DFT results

| Formula | Space group | Case | Method | Result | lab value |
|---|---|---|---|---|---|
| CoRuSi2 | P4mm, No. 99 | at 9 gigapascals | DFT-PBE | volume change -4.021 % | - |
| HfTi3O8 | P-4m2, No. 115 | - | PET-MAD-S 1.6 (machine-learned potential) | cell volume per atom 12 Å³/atom | - |
| ScMn2AlAs | I4mm, No. 107 | - | DFT-PBEsol | net magnetic moment μ 0.8 μB per atom | - |
| InGa3Te4 | P3m1 | -1% uniaxial strain along [1-100] | DFT (LDA) | theoretical minimum direct energy gap 0.191 eV | - |
| Sn3C2Ge | P63mc, No. 186 | ε_biax = -1.5% in the (11-20) plane | DFT-PBEsol | cell volume per atom 19 Å³/atom | - |
| ReSTe | F-43m, No. 216 | - | SevenNet-0 (machine-learned potential) | cell volume per atom 23 Å³/atom | volume = 21.11 Å³/atom (296 K, diffraction) |
| YInBN3 | I4mm, No. 107 | - | DFT-PBE | theoretical minimum direct energy gap 0.220 eV | - |
| AuCu3-type ScGa3 | - | - | vdW-DF-C09 | cell volume per atom 17 Å³/atom | volume = 17.17 Å³/atom (diffraction) |